According to PW91, CsVMo2O8 (P-3m1) (pressurized to 4 GPa) has a mean atomic volume of 17 A^3/atom. As measured, CsVMo2O8 (P-3m1) at ambient pressure has a volume of 18.45 Å³/atom (diffraction).
At the PBE level, LaFe3Sn2 (P6/mmm) (+0.8% biaxial strain in the (0001) plane) shows a mean atomic volume of 20 A^3/atom.
At the GFN1-xTB (tight binding) level, Pb3Se2Te (C2/c) shows a mean atomic volume of 27 A^3/atom.
According to SevenNet-0 (machine-learned potential), Ba2ZrTiO6 (P4/mmm) (+1% biaxial strain in the (001) plane) has a mean atomic volume of 14 A^3/atom.
At the PBEsol level, Ag2HgSiTe4 (I-42m) shows a mean atomic volume of 31 A^3/atom.
According to PET-OMAD-S (machine-learned potential), AuIn2 (R3m) (-0.75% uniaxial deformation along [0001]) has a mean atomic volume of 23 A^3/atom. When unstrained AuIn2 (Fm-3m) is measured, the volume is 22.91 Å³/atom (diffraction).
At the Stillinger-Weber (force field) level, Zn6SSe3Te2 (P3m1) (pressurized to 1.5 GPa) shows a mean atomic volume of 24 A^3/atom.
According to PBE, TaCdSe2 (P-6m2) has a mean atomic volume of 24 A^3/atom.
According to LDA, Bi2Sb4Se2Te7 (C2/m) (+1.6% uniaxial deformation along [010]) has a mean atomic volume of 31 A^3/atom.
At the MACE-MPA-0 (machine-learned potential) level, FeCoAl2As2 (R-3m) (-2% biaxial strain in the (11-20) plane) shows a mean atomic volume of 15 A^3/atom.
According to PBE+D3(BJ), TiSn2S6 (P-3m1) (+2.4% equibiaxial strain in (0001)) has a mean atomic volume of 22 A^3/atom.
At the PBEsol level, Au2BiCl (R3m) shows a mean atomic volume of 26 A^3/atom.